Simulation summary

Q: What does WC give for rhombohedral BaMgOS (R3m, rhombohedral) (keeping the SrMgOS lattice)?
A: The calculated minimum direct energy gap is 2.739 eV.

Task: estimate the WC result for orthorhombic GeZrO4 (Pmmn, orthorhombic).
Answer: calculated minimum direct energy gap 1.337 eV

Q: What does r²SCAN give for hexagonal KZn4AsO3 (P-6m2, hexagonal)?
A: The calculated minimum direct energy gap is 0.253 eV.

Task: estimate the HSE06 result for monoclinic AuGaCl4 (C2/m, monoclinic) (under 2 GPa pressure).
Answer: calculated minimum direct energy gap 3.708 eV

Task: estimate the LDA result for rhombohedral PbMgS2 (R3m, rhombohedral).
Answer: calculated minimum direct energy gap 1.578 eV

Task: estimate the HSE06@PBE result for Hf2ZrO6 (Immm).
Answer: calculated minimum direct energy gap 5.460 eV

Q: What does r²SCAN give for monoclinic TaVMoO8 (Cm, monoclinic) (ε_[001] = +2%, uniaxial)?
A: The calculated minimum direct energy gap is 1.843 eV.

Task: estimate the HSEsol result for CaTiO3 (P4mm).
Answer: calculated minimum direct energy gap 4.363 eV
Experiment gives CaTiO3 (orthorhombic perovskite, Pnma) a smallest direct gap of 3.5 eV (Gamma-Gamma, approximate).

Q: What does HSEsol give for trigonal ordered Ga0.75Al0.25N (P3m1, trigonal)?
A: The calculated minimum direct energy gap is 3.572 eV.
When Ga0.75Al0.25N (alloy, P63mc) is measured, the band gap is 3.95 eV (film, 106 nm, 300 K, spectroscopic ellipsometry).

Task: estimate the PBE result for monoclinic Si2CO6 (C2, monoclinic) (ε_[010] = -2.4%, uniaxial).
Answer: calculated minimum direct energy gap 6.784 eV

Task: estimate the LDA result for monoclinic SiGe2N4 (P21/m, monoclinic) ((001) in-plane biaxial strain of +1.5%).
Answer: calculated minimum direct energy gap 2.829 eV

Q: What does HSE06@PBE give for high-temperature tetragonal niobium oxyphosphate ((001) in-plane biaxial strain of -3%)?
A: The calculated minimum direct energy gap is 5.777 eV.

Task: estimate the r²SCAN result for tetragonal NaInTe2 (I4/mcm, tetragonal) (under 1 GPa pressure).
Answer: calculated minimum direct energy gap 1.127 eV

Q: What does PBEsol give for trigonal ordered Mg0.5Cd0.5S (P3m1, trigonal) (ε_[11-20] = -2%, uniaxial)?
A: The calculated minimum direct energy gap is 1.834 eV.

Task: estimate the HSE06 result for Ge2CO6 (C222) (on the lattice of Si2CO6).
Answer: calculated minimum direct energy gap 6.020 eV

Q: What does HSE06@PBE give for rhombohedral indium(III) oxide (In2O3) (R-3, rhombohedral)?
A: The calculated minimum direct energy gap is 2.663 eV.
As measured, In2O3 (bixbyite, Ia-3) has a band gap of 2.9 eV (direct).